Compound & Symmetry & System & Method & Result & experiment \\
\hline
epsilon-Ag$_{3}$Sn & Pmmn & - & DFT-r2SCAN & density ρ 9.76 g cm⁻³; cohesion energy 2.95 eV per atom; Fermi-level density of states 0.261 per eV per atom & density = 9.93 g/cm³ (Cu3Ti type (oP8)) \\
RbKPb$_{2}$S$_{3}$ & P-1 & - & r2SCAN+rVV10 & net spin moment 0.00 μB/atom & - \\
CaIr$_{2}$P$_{2}$ & I4/mmm & - & DFT-r2SCAN & net spin moment 0.00 μB/atom & - \\
Si7C4N4 & P3m1 & - & DFT-HSE06 & calculated energy gap 4.55 eV & - \\
SrCu$_{2}$ZnO$_{4}$ & P4/mmm & - & DFT-HSE06 & formation energy per atom -1.35 eV per atom & - \\
tetragonal bismuth oxyiodide & P4/nmm & - & vdW-DF-cx & density ρ 8.04 g cm⁻³; E$_{hull}$ (compound itself excluded from the hull) -64 meV per atom & density = 7.92 g/cm³ \\
Tl$_{4}$V$_{2}$O$_{7}$ (thallium pyrovanadate) & P-3m1 & - & DFT-HSE06 & calculated direct band gap 3.29 eV & - \\
CuAl2AsN4 & I-4 & - & r2SCANh & calculated energy gap 2.29 eV & - \\
K3VF6 & R-3m & - & r2SCAN+U & formation energy per atom -3.15 eV per atom & K3VF6 (phase not stated): formation enthalpy = -3026 kJ/mol (single crystal, 298 K) \\
NaMnF$_{4}$ & C2/m & double counting: following, kelvin: 600 & PBEsol+DMFT at 600 K & DMFT magnetic-ion character of the band-edge states (lesser of the two edge values, 0 if there is no gap or a broad band defines it) 79 % & - \\
KNaO & C2/c & - & DFT-HSE06 & calculated direct band gap 2.87 eV; density ρ 2.27 g cm⁻³; E$_{hull}$ (compound itself excluded from the hull) 47 meV per atom & - \\
bytízite (Cu$_{3}$SbSe$_{3}$) & - & - & r2SCAN+rVV10 & average volume per atom 20.3 A^3/atom & volume = 20.70 Å³/atom (diffraction) \\